First-principles data

A 2D form of rhombohedral Bi2Se3 (3 layers thick) was studied in HSE06@PBE, where its computed smallest valence-to-conduction band gap at the same k-point equals 0.711 eV. Experimentally, Bi2Se3 (tetradymite-type layered, R-3m) has an optical gap of 0.58 eV (few layers, film, 4 layers, optical absorption).
AuCu2Sc3Si3 (Amm2, no. 38) was studied in PET-OMAD-S (machine-learned potential), where its polycrystalline shear wave velocity equals 3.424 km s⁻¹ and its elastic Debye temperature θD equals 451.3 K.
Within LDA, PbCoNb(110) surface (F-43m, no. 216) (t_film = 4.2 Å) (remark: doubtful: it includes the strain energy of another functional's geometry) is found to have a surface formation energy of 1.90 J/m^2.
Within PBEsol, NiPtMnFe3(110) surface (P4mm, no. 99) (t_film = 3.6 Å) is found to have a surface formation energy of 2.66 J/m^2.
Ga2InSbAs2(11-20) surface (P3m1, no. 156) (t_film = 8.6 Å) was studied in r2SCAN, where its electron affinity χ equals 3.88 eV.
Within PBE+D3, Cd4MgSSe4 (Imm2, no. 44) is found to have a harmonic mean of the directional hole effective masses of 0.285 m₀.
BiSb (P2_1/m, no. 11) was studied in PBE, where its mean atomic volume equals 34.8 Å³ per atom.
Within PBE, the (11-20) surface of InAlN2 (P3m1) (6.6 Å film) (remark: doubtful: it includes the strain energy of another functional's geometry) is found to have a surface formation energy of 1.32 J/m^2.
A neutral missing Mo atom in W2MoN3 (R32, no. 155) (vs. pure elements, 24 atoms/cell) was studied in PBEsol, where its formation energy E_f equals -1.43 eV.
gamma′-Co3Ti(111) surface (t_film = 4.1 Å) was studied in PBE (remark: doubtful), where its density of electronic states g(E) within roughly 0.2 eV on either side of the Fermi level equals 1.214 states/eV per atom, its DOS spin polarization near EF equals -49.84 % and its maximum local spin moment equals 1.235 Bohr magnetons.
Within PBE, HgFe3C (Pm-3m, no. 221) is found to have a mean atomic volume of 12.1 Å³ per atom.
AlB2N3(010) surface (Cm, no. 8) (t_film = 7.9 Å) was studied in LDA, where its electron affinity χ equals 2.82 eV.